Benchmark for EuIrP (P213)

Lattice constant a: experiment: 6.272 Å (single crystal, single-crystal X-ray diffraction) | calculated: PBE+U 6.336 Å